{"formula": "LiNbTe2", "sg": "P63/mmc", "xc": "PBEsol", "lattice constant a [Å]": 3.716, "lattice constant c [Å]": 14.73, "density [g/cm³]": 6.695, "mean distance to the nearest neighbour [Å]": 2.805}
{"formula": "ZnSr3", "sg": "P4/mmm", "case": "biaxially strained by +3% in the (001) plane", "xc": "r²SCAN", "lattice constant a [Å]": 4.122, "lattice constant c [Å]": 10.17, "density [g/cm³]": 3.154, "mean distance to the nearest neighbour [Å]": 3.609, "shortest distance from Zn to its first shell of neighbours [Å]": 3.438, "longest distance from Zn to its first shell of neighbours [Å]": 3.438}
{"formula": "CdH12TeO9", "sg": "R3", "case": "at p = 4.5 GPa", "xc": "HSE06", "lattice constant a [Å]": 9.027, "lattice constant c [Å]": 8.506, "density [g/cm³]": 3.287, "mean distance to the nearest neighbour [Å]": 1.159, "shortest distance from Cd to its first shell of neighbours [Å]": 2.263, "longest distance from Cd to its first shell of neighbours [Å]": 2.288}
{"formula": "WSSe", "sg": "P3m1", "case": "biaxially strained by -0.75% in the (0001) plane", "xc": "HSE06+D3", "lattice constant a [Å]": 3.180, "lattice constant c [Å]": 19.42, "density [g/cm³]": 8.637, "mean distance to the nearest neighbour [Å]": 2.443, "shortest distance from S to its first shell of neighbours [Å]": 2.392, "longest distance from S to its first shell of neighbours [Å]": 2.399}
{"formula": "VTi3Te6", "sg": "R-3", "xc": "r²SCAN", "lattice constant a [Å]": 6.770, "lattice constant c [Å]": 19.65, "density [g/cm³]": 6.133, "mean distance to the nearest neighbour [Å]": 2.790}
{"formula": "SnCdSeTe", "case": "nanosheet", "xc": "r²SCAN", "lattice constant a [Å]": 4.411, "mean distance to the nearest neighbour [Å]": 2.769, "height between the outermost atoms [Å]": 5.096, "shortest distance from Te to its first shell of neighbours [Å]": 2.712, "longest distance from Te to its first shell of neighbours [Å]": 2.712}
{"formula": "BaNa2SiSe4", "sg": "I-42m", "xc": "HSE06", "lattice constant a [Å]": 7.446, "lattice constant c [Å]": 8.151, "density [g/cm³]": 3.875, "mean distance to the nearest neighbour [Å]": 2.554}
{"formula": "Zr2FeSi2", "sg": "C2/m", "case": "-0.5% uniaxial strain along [001]", "xc": "r²SCAN", "lattice constant a [Å]": 9.859, "lattice constant b [Å]": 3.909, "lattice constant c [Å]": 9.418, "density [g/cm³]": 6.131, "mean distance to the nearest neighbour [Å]": 2.458, "shortest distance from Si to its first shell of neighbours [Å]": 2.244}
{"formula": "Sn2Cu2Rb3Cs", "sg": "Pm", "case": "biaxially strained by -0.5% in the (010) plane", "xc": "PBEsol", "lattice constant a [Å]": 6.176, "lattice constant b [Å]": 6.739, "lattice constant c [Å]": 7.927, "density [g/cm³]": 4.117, "mean distance to the nearest neighbour [Å]": 3.065, "shortest distance from Sn to its first shell of neighbours [Å]": 2.481}
{"formula": "Ag3NbO4", "sg": "I-42m", "xc": "r²SCAN", "lattice constant a [Å]": 5.087, "lattice constant c [Å]": 10.09, "density [g/cm³]": 6.113, "mean distance to the nearest neighbour [Å]": 2.036}
{"formula": "Nb6PbO16", "sg": "Amm2", "xc": "r²SCAN", "lattice constant a [Å]": 3.861, "lattice constant b [Å]": 10.39, "lattice constant c [Å]": 14.90, "density [g/cm³]": 5.669, "mean distance to the nearest neighbour [Å]": 1.964}
{"formula": "ordered Cd0.4Zn0.6Te", "sg": "I-4m2", "xc": "r²SCAN", "lattice constant a [Å]": 4.434, "lattice constant c [Å]": 31.66, "density [g/cm³]": 5.651, "mean distance to the nearest neighbour [Å]": 2.694}
{"formula": "Co4Y2Si3P", "sg": "P4mm", "case": "without spin polarization", "xc": "PBEsol", "lattice constant a [Å]": 3.812, "lattice constant c [Å]": 9.594, "density [g/cm³]": 6.298, "mean distance to the nearest neighbour [Å]": 2.379}
{"formula": "ordered Rh5Sn0.5Ge2.5", "sg": "Pm", "case": "biaxially strained by +1.5% in the (001) plane", "xc": "r²SCAN", "lattice constant a [Å]": 5.620, "lattice constant b [Å]": 4.054, "lattice constant c [Å]": 10.26, "density [g/cm³]": 10.74, "mean distance to the nearest neighbour [Å]": 2.457, "shortest distance from Sn to its first shell of neighbours [Å]": 2.661}
{"formula": "Pb7S3Se3Te", "sg": "R3m", "case": "-2% biaxial strain in the (0001) plane", "xc": "r²SCAN", "lattice constant a [Å]": 4.256, "lattice constant c [Å]": 75.97, "density [g/cm³]": 7.989, "mean distance to the nearest neighbour [Å]": 3.030, "shortest distance from Te to its first shell of neighbours [Å]": 3.203, "longest distance from Te to its first shell of neighbours [Å]": 3.203}
{"formula": "ordered Sn0.5Si0.125Ge0.375", "sg": "R3m", "case": "uniaxial strain ε = -1.5% along [0001]", "xc": "r²SCAN", "lattice constant a [Å]": 4.321, "lattice constant c [Å]": 41.91, "density [g/cm³]": 5.299, "mean distance to the nearest neighbour [Å]": 2.580, "shortest distance from Si to its first shell of neighbours [Å]": 2.579, "longest distance from Si to its first shell of neighbours [Å]": 2.590}
{"formula": "Al3Ga5Se5S3", "sg": "P3m1", "case": "uniaxial strain ε = +1.5% along [1-100]", "xc": "HSE06+D3", "lattice constant a [Å]": 3.721, "lattice constant c [Å]": 32.56, "density [g/cm³]": 3.951, "mean distance to the nearest neighbour [Å]": 2.405, "shortest distance from Ga to its first shell of neighbours [Å]": 2.359, "longest distance from Ga to its first shell of neighbours [Å]": 2.496}
{"formula": "ReMoW2Se8", "sg": "Imm2", "case": "biaxially strained by +2% in the (010) plane", "xc": "r2SCAN+D3(BJ)", "lattice constant a [Å]": 3.349, "lattice constant b [Å]": 25.79, "lattice constant c [Å]": 5.844, "density [g/cm³]": 8.433, "mean distance to the nearest neighbour [Å]": 2.524, "shortest distance from Se to its first shell of neighbours [Å]": 2.486}
{"formula": "UCu2P2O10", "sg": "C2/m", "case": "+1% biaxial strain in the (010) plane", "xc": "PBEsol", "lattice constant a [Å]": 14.27, "lattice constant b [Å]": 5.734, "lattice constant c [Å]": 5.090, "density [g/cm³]": 4.906, "mean distance to the nearest neighbour [Å]": 1.652, "shortest distance from O to its first shell of neighbours [Å]": 1.521, "observed": "UCu2P2O10 (C2/m): a = 14.04, b = 5.76, c = 5.028 Å (on the paper's own axes)"}
{"formula": "C18H22Al2O4Se2", "sg": "P-1", "case": "at p = 1 GPa", "xc": "HSE06+D3", "lattice constant a [Å]": 7.027, "lattice constant b [Å]": 7.906, "lattice constant c [Å]": 9.509, "density [g/cm³]": 1.745, "mean distance to the nearest neighbour [Å]": 1.184, "shortest distance from Se to its first shell of neighbours [Å]": 1.892, "observed": "C18H22Al2O4Se2 (P-1): a = 7.582, b = 7.859, c = 9.786 Å (single crystal, 163 K, single-crystal X-ray diffraction, on the paper's own axes)"}
{"formula": "AlIrTiMg", "sg": "F-43m", "xc": "HSE06", "lattice constant a [Å]": 6.192, "density [g/cm³]": 8.152, "mean distance to the nearest neighbour [Å]": 2.681}
{"formula": "Sr5N2SeS", "sg": "Cm", "xc": "HSE06", "lattice constant a [Å]": 14.09, "lattice constant b [Å]": 4.966, "lattice constant c [Å]": 8.121, "density [g/cm³]": 4.116, "mean distance to the nearest neighbour [Å]": 2.654, "β of the conventional cell [°]": 124.9}
{"formula": "GeSiC", "sg": "Ima2", "case": "at 1.5 GPa", "xc": "r²SCAN", "lattice constant a [Å]": 2.573, "lattice constant b [Å]": 5.292, "lattice constant c [Å]": 11.87, "density [g/cm³]": 4.634, "mean distance to the nearest neighbour [Å]": 1.863, "shortest distance from Ge to its first shell of neighbours [Å]": 2.148}
{"formula": "PtPdTa6", "sg": "Pm-3", "case": "uniaxial strain ε = +1.6% along [111]", "xc": "r²SCAN", "lattice constant a [Å]": 5.178, "density [g/cm³]": 16.59, "mean distance to the nearest neighbour [Å]": 2.659, "shortest distance from Pt to its first shell of neighbours [Å]": 2.881, "longest distance from Pt to its first shell of neighbours [Å]": 2.907, "mean transverse strain [%]": -0.545}